DFT results

* BiNbO4 (P3121): HSE06 hybrid DFT calculated smallest valence-to-conduction band separation at the same k-point 4.84 eV, calculated fundamental gap including spin–orbit effects 4.20 eV [experiment: BiNbO4 (phase not stated): band gap = 2.6 eV; BiNbO4 (P-1): optical gap = 3.36 eV (at an unstated temperature, by diffuse reflectance, on a polycrystal)]
* tetragonal Be$_2$Cu$_3$O$_5$ (P4$_2$/mmc): HSE06 hybrid DFT calculated smallest valence-to-conduction band separation at the same k-point 3.00 eV, crystallographic density D$_x$ 5.26 g cm⁻³, energy above the convex hull of competing phases 29 meV per atom
* α-N$_2$O$_4$, spin-unpolarized: r2SCAN+rVV10 calculated smallest valence-to-conduction band separation at the same k-point 3.12 eV
* orthorhombic Ac$_2$RaO$_4$ (Cmcm): HSE06 hybrid DFT calculated smallest valence-to-conduction band separation at the same k-point 4.12 eV, crystallographic density D$_x$ 8.65 g cm⁻³, energy above the convex hull of competing phases 45 meV per atom
* monoclinic Y$_2$La$_4$Ca$_6$O$_{15}$ (C2/m): r2SCAN meta-GGA calculated smallest valence-to-conduction band separation at the same k-point 3.77 eV
* monoclinic HfGaLuO$_5$ (P2/m): r2SCAN meta-GGA calculated smallest valence-to-conduction band separation at the same k-point 3.76 eV
* orthorhombic MoIn$_2$O$_6$ (Pbcn): r2SCAN meta-GGA calculated smallest valence-to-conduction band separation at the same k-point 2.32 eV
* monoclinic Be$_8$MgP$_6$ (P2/m): HSE06 hybrid DFT calculated smallest valence-to-conduction band separation at the same k-point 1.50 eV
* monoclinic TaZr$_2$Co$_2$N$_5$ (C2/m): r2SCAN meta-GGA calculated smallest valence-to-conduction band separation at the same k-point 0.60 eV
* rhombohedral Fe$_2$LiRbO$_4$ (R3): r2SCAN+U calculated smallest valence-to-conduction band separation at the same k-point 3.74 eV
* trigonal WHgI$_6$ (P$\bar{3}$): r2SCAN+rVV10 calculated smallest valence-to-conduction band separation at the same k-point 1.43 eV
* alpha-In$_2$Se$_3$ (R3m): r2SCAN+rVV10 calculated smallest valence-to-conduction band separation at the same k-point 1.15 eV [experiment: band gap = 1.25 eV (alpha (3R), rhombohedral layered, 300 K, scanning tunnelling spectroscopy)]